Within MACE-MPA-0 (machine-learned potential), Sc$_{4}$O (scandium oxide) (No. 64) is found to have a bulk modulus of 83 GPa.
In the lab, Lu2Si2O7 (C2/m) shows a = 6.762, b = 8.835, c = 4.711 Å (293 K, X-ray diffraction, on the paper's own axes) and a density of 6.23 g/cm³ (thortveitite type, monoclinic). C-type lutetium disilicate was studied in HSE06, where its lattice constant a equals 6.763 Å, its lattice constant b equals 8.872 Å, its lattice constant c equals 4.732 Å, its density equals 6.198 g/cm³, its mean distance to the nearest neighbour equals 1.732 Å and its β of the conventional cell equals 102.1 °.
Within r2SCAN-L, Fe2Pd3Ni (C2/m) is found to have a density of states within about 0.2 eV of the Fermi level of 0.861 states/eV per atom, a spin polarisation near the Fermi level of -69.52 % and a largest spin moment on one atom of 3.088 μB.
Within PBEsol+DMFT, the Fe-Pt-Zn compound FePt$_{4}$Zn (No. 123) (biaxially strained by -4.5% in the (001) plane, cell otherwise fixed) is found to have a largest lasting moment of a d shell in the paramagnet of 2.248 μB and a largest instantaneous moment of a d shell of 2.608 μB.